DFT results

Compound  Space group  System  Theory  Remark  Result  experiment
Cr2InB2  Cmmm  +3% uniaxial strain along [010]  AM05  -  density of states within about 0.2 eV of the Fermi energy 0.719 states/eV per atom  -
Co₂B  No. 140  +0.8% biaxial strain in the (001) plane  optB88-vdW  -  density of states within about 0.2 eV of the Fermi energy 1.092 states/eV per atom; spin polarization near EF -50.46 %; largest atomic spin magnetic moment 0.936 μB  unstrained Co2B (I4/mcm): ordered moment 0.764 μB (for Co, saturation magnetization)
CuNi₄Zn₅  No. 123  -  LAK  -  density of states within about 0.2 eV of the Fermi energy 0.315 states/eV per atom  -
CsNaMoCl₆  No. 149  -1.2% biaxial strain in the (0001) plane  PBEsol  -  density of states within about 0.2 eV of the Fermi energy 0.805 states/eV per atom; spin polarization near EF 100 %; largest atomic spin magnetic moment 1.427 μB; E_strain 0.489 meV atom⁻¹; mean in-plane normal stress in the tension-positive convention -0.215 GPa  -
Sr₂LuWO₆  No. 12  -  HSE12  -  density of states within about 0.2 eV of the Fermi energy 0.213 states/eV per atom  -
Ta3Ge4Si2  C222  -  HSE06  -  density of states within about 0.2 eV of the Fermi energy 0.285 states/eV per atom  -
AuAsTe₄  No. 12  +1.5% uniaxial strain along [100], other dimensions held  WC  -  density of states within about 0.2 eV of the Fermi energy 0.523 states/eV per atom; E_strain 1.836 meV atom⁻¹; axial stress under uniaxial loading (tensile positive) 1.393 GPa  -
CoB  No. 62  +1.6% biaxial strain in the (001) plane, other dimensions held  PBEsol  -  density of states within about 0.2 eV of the Fermi energy 0.219 states/eV per atom; E_strain 8.493 meV atom⁻¹; mean in-plane normal stress in the tension-positive convention 10.78 GPa  -
rock-salt TaC  Fm-3m  +1.5% shear strain between [001] and [110]  r2SCAN  -  density of states within about 0.2 eV of the Fermi energy 0.301 states/eV per atom; mean magnitude of the group velocity on the Fermi surface 9.881 10⁵ m/s; Drude ħω_p (rms average over x, y and z) 8.464 eV; bulk resistivity × MFP, directional mean 6.952 10⁻¹⁶ Ω m²; E_strain 1.546 meV atom⁻¹; tangential stress 3.012 GPa  unstrained TaC (Fm-3m): plasma energy 7.9 eV (fit to optical phase data)
YZn₂Al  No. 166  on the lattice of YPd2Al  HSEsol  -  density of states within about 0.2 eV of the Fermi energy 0.369 states/eV per atom; mean magnitude of the group velocity on the Fermi surface 7.247 10⁵ m/s  -
In₂AlP₃  No. 164  -3% biaxial strain in the (0001) plane  PBEsol  -  density of states within about 0.2 eV of the Fermi energy 0.483 states/eV per atom; Drude ħω_p (rms average over x, y and z) 5.708 eV; bare in-plane plasma frequency ωp,ab 5.803 eV; c-axis Drude plasma frequency 5.515 eV; bulk resistivity × MFP, directional mean 11.30 10⁻¹⁶ Ω m²; in-plane ρ0 × λ (⊥ c) 10.61 10⁻¹⁶ Ω m²  -
CaAu₂In  No. 225  -  LDA  -  density of states within about 0.2 eV of the Fermi energy 0.383 states/eV per atom; mean magnitude of the group velocity on the Fermi surface 9.503 10⁵ m/s  -
Ba₂SrCaAu  No. 123  -  optB86b-vdW  -  density of states within about 0.2 eV of the Fermi energy 0.852 states/eV per atom  -
YScCTe  P63mc  on the lattice of YScCSe  LDA  -  density of states within about 0.2 eV of the Fermi energy 0.220 states/eV per atom  -
Sc₂CuPdAl₂  No. 12  -  HSE06  -  density of states within about 0.2 eV of the Fermi energy 0.483 states/eV per atom  -
Ir₅Al₃  No. 65  -  r²SCAN+SOC  -  density of states within about 0.2 eV of the Fermi energy 0.720 states/eV per atom  -
ordered MoGe₀.₅Si₁.₅  No. 5  -  r2SCAN  -  density of states within about 0.2 eV of the Fermi energy 0.206 states/eV per atom; Drude ħω_p (rms average over x, y and z) 1.772 eV; bulk resistivity × MFP, directional mean 58.11 10⁻¹⁶ Ω m²  -
Hf3TiC2N2  P-6m2  -  r2SCAN  -  density of states within about 0.2 eV of the Fermi energy 0.280 states/eV per atom  -
DyCoSi3  I4mm  -  r2SCAN  -  density of states within about 0.2 eV of the Fermi energy 0.849 states/eV per atom; spin polarization near EF -68.97 %; largest atomic spin magnetic moment 4.688 μB  -
ScLa  No. 129  -  revTPSS  -  density of states within about 0.2 eV of the Fermi energy 1.831 states/eV per atom  -
V2B3  Cmcm  +1% biaxial strain in the (001) plane  PBEsol  -  density of states within about 0.2 eV of the Fermi energy 0.395 states/eV per atom; E_strain 3.475 meV atom⁻¹; mean in-plane normal stress in the tension-positive convention 6.649 GPa  -
A15 Nb₃Ir  -  -0.5% biaxial strain in the (001) plane  r2SCAN  -  density of states within about 0.2 eV of the Fermi energy 0.570 states/eV per atom; E_strain 1.380 meV atom⁻¹; mean in-plane normal stress in the tension-positive convention -2.594 GPa  -
NbNi₃  No. 194  -  SCAN  -  density of states within about 0.2 eV of the Fermi energy 0.515 states/eV per atom  -
Sc₂ZrAg₃  No. 123  on the lattice of Sc2ZrPd3  HSE06  -  density of states within about 0.2 eV of the Fermi energy 0.682 states/eV per atom  -
LaCo2B2  I4/mmm  -  SG4  -  density of states within about 0.2 eV of the Fermi energy 0.431 states/eV per atom; Drude ħω_p (rms average over x, y and z) 3.915 eV; bare in-plane plasma frequency ωp,ab 3.576 eV; c-axis Drude plasma frequency 4.518 eV; bulk resistivity × MFP, directional mean 13.81 10⁻¹⁶ Ω m²; in-plane ρ0 × λ (⊥ c) 16.12 10⁻¹⁶ Ω m²  -
In₇Zn₂  No. 162  on the lattice of In7Pb2  r2SCAN  doubtful  density of states within about 0.2 eV of the Fermi energy 0.537 states/eV per atom  -
Ta2V2CN  P3m1  -  SOGGA  -  density of states within about 0.2 eV of the Fermi energy 0.430 states/eV per atom  -
ordered Ga₀.₅Al₁.₅NBi  No. 35  on the lattice of GaAl3N2Sb2  PBEsol  -  density of states within about 0.2 eV of the Fermi energy 0.235 states/eV per atom  -
Sc₂Zn₂AsSbO₂  No. 99  -  PBEsol  -  density of states within about 0.2 eV of the Fermi energy 0.278 states/eV per atom  -
TaNb2Ru  F-43m  -  optB88-vdW  -  density of states within about 0.2 eV of the Fermi energy 0.626 states/eV per atom; mean magnitude of the group velocity on the Fermi surface 4.915 10⁵ m/s  -
In₄BiSb₃  No. 107  at 1 GPa  r²SCAN+D4  -  density of states within about 0.2 eV of the Fermi energy 0.288 states/eV per atom  -
HfVGa  No. 74  -  HISS  -  density of states within about 0.2 eV of the Fermi energy 0.633 states/eV per atom  -